First-principles data

| compound | symmetry | case | experimental value | method | remark | result |
|---|---|---|---|---|---|---|
| Ge1 O8 Si1 Zn4 | No. 82 | +1% uniaxial strain along [110] | - | DFT (r2SCAN) | - | volume 11.7 Å³/atom |
| B2 nickel monoaluminide | No. 221 | - | - | DFT (PBE) | - | density of states within about 0.2 eV of the Fermi level 0.431 states/eV per atom |
| B1 Fe1 N2 | No. 187 | - | - | TPSS | - | density of states within about 0.2 eV of the Fermi level 0.449 states/eV per atom; mean Fermi velocity 3.120 10⁵ m/s |
| ordered MoS$_{0.5}$Se$_{1.5}$ | - | freestanding sheet | - | Stillinger-Weber (force field) | - | lowest optical phonon at the zone centre (negative if imaginary) 123.9 cm⁻¹ |
| lithium hexafluoroaurate | No. 148 | -0.8% biaxial strain in the (0001) plane | - | DFT (r2SCAN) | - | calculated band gap 2.64 eV |
| vacancy-ordered double perovskite Cs2TeCl6 | Fm-3m | +2% biaxial strain in the (001) plane | - | GLLB-SC | doubtful | hole mass (harmonic mean over directions) 2.563 m_e |
| Cs1 F4 Li1 Zn1 | No. 123 | at 2 GPa | - | DFT (PBE) | - | hole mass (harmonic mean over directions) 1.642 m_e |
| half-Heusler TiPtGe | F-43m | - | - | PET-OMAD-S (machine-learned potential) | - | volume 17.3 Å³/atom |
| Co2 Cu4 Pt1 | No. 160 | -2.4% biaxial strain in the (0001) plane | - | DFT (PBEsol) | - | strain normal to the (0001) plane 1.829 % |
| Ag1 Al1 Cr4 S8 | No. 216 | - | - | MACE-MPA-0 (machine-learned potential) | - | volume 18.6 Å³/atom |
| fluorite ceria | - | +1% biaxial strain in the (111) plane | unstrained CeO2 (Fm-3m): volume 13.19 Å³/atom (295 K, diffraction) | CHGNet 0.3.0+D3(BJ) (machine-learned potential) | - | volume 13.5 Å³/atom |
| Ag6 Au5 In3 | No. 156 | -2.25% biaxial strain in the (0001) plane, other dimensions held | - | PET-OMat-S (machine-learned potential) | - | energy relative to the unstrained cell 10.89 meV/atom; mean in-plane stress, positive in tension -4.399 GPa |
| In4TeSeS2 | R3m | - | - | PBE+D3(BJ) | doubtful: the gap is so narrow that the bands may be inverted | mean electron mass 0.09 m_e |
| ordered In$_{0.5}$Al$_{1.5}$O$_{3}$ | No. 148 | - | - | GW (G0W0 from PBE) | - | calculated band gap 6.09 eV |
| O3 Tl1 Y1 | No. 155 | - | - | AM05 | - | mean electron mass 0.27 m_e |
| Cu3 Li1 Ni3 Sn1 | No. 38 | -0.8% biaxial strain in the (100) plane | - | DFT (PBEsol) | - | density of states within about 0.2 eV of the Fermi level 0.478 states/eV per atom; energy relative to the unstrained cell 1.397 meV/atom; mean in-plane stress, positive in tension -2.313 GPa |
| Al6 As1 P5 | No. 156 | +1% biaxial strain in the (0001) plane | - | CHGNet 0.3.0 (machine-learned potential) | - | energy relative to the unstrained cell 1.202 meV/atom; mean in-plane stress, positive in tension 0.827 GPa |
| F1 Hg2 | No. 164 | on the lattice of Ag2F | - | DFT (PBEsol) | - | density of states within about 0.2 eV of the Fermi level 0.274 states/eV per atom; mean Fermi velocity 7.688 10⁵ m/s |
| Cs2 Mn1 Se2 | No. 72 | - | a = 7.589, b = 14.323, c = 6.684 Å (diffraction, on the paper's own axes) | DFT (r2SCAN) | - | density 4.258 g/cm³; mean distance to the nearest neighbour 3.018 Å; lattice constant a 7.602 Å; lattice constant b 14.48 Å; lattice constant c 6.781 Å; mean distance from the Se site to its 2 nearest neighbours 2.581 Å |
| Hf2ZrTiO8 | P-42m | +1.5% biaxial strain in the (001) plane, other dimensions held | - | DFT (PBEsol) | - | mean distance to the nearest neighbour 2.000 Å; shortest distance from Zr to its first shell of neighbours 2.091 Å; longest distance from Zr to its first shell of neighbours 2.374 Å |
| ordered Sn$_{0.1}$Ge$_{0.9}$ | No. 44 | -0.8% uniaxial strain along [001] | - | DFT-LDA | - | volume 23.6 Å³/atom |
| Cu2 Pt1 | No. 139 | - | - | DFT (PBE) | - | volume 13.3 Å³/atom |
| As2 Ga5 P2 Sb1 | No. 160 | -2.4% biaxial strain in the (10-10) plane | - | PET-MAD-S 1.6+D3(BJ) (machine-learned potential) | - | energy relative to the unstrained cell 11.63 meV/atom; mean in-plane stress, positive in tension -3.602 GPa |
| SnZnSe2 | P-6m2 | - | - | DFT-LDA | doubtful: it includes the strain energy of another functional's geometry | energy of formation -0.31 eV/atom |
| Cu1 O2 Rh1 | No. 141 | - | Cu1 O2 Rh1 (R-3m): volume 11.71 Å³/atom (diffraction) | revPBE | - | volume 11.1 Å³/atom |
| Ag1 F6 Mn1 Rb2 | No. 225 | -0.8% uniaxial strain along [111] | - | vdW-DF-cx | - | net moment 0.40 μB/atom |
| B2 Ir3 Pt3 Ti2 | No. 99 | - | - | PBE+rVV10L | - | density of states within about 0.2 eV of the Fermi level 0.504 states/eV per atom |
| Ca2 Ni6 P5 | No. 139 | - | - | DFT (PBE) | - | net moment 0.00 μB/atom |
| Cd3Mn2Te5 | R-3m | +0.75% uniaxial strain along [11-20] | - | DFT (PBEsol) | not the ground state | net moment 0.90 μB/atom |
| GaN | P63/mmc | at 10 GPa | GaN (P63mc) at ambient pressure: band gap 3.4 eV (bulk) | SCAN | - | calculated band gap 2.24 eV |
| Al1 C2 Si1 Ti4 | No. 6 | at 5 GPa | - | DFT (PBE) | - | volume 13.1 Å³/atom |
| Cd1 S1 Se1 Zn1 | No. 156 | -0.5% biaxial strain in the (0001) plane | - | DFT-LDA | - | volume 22.4 Å³/atom |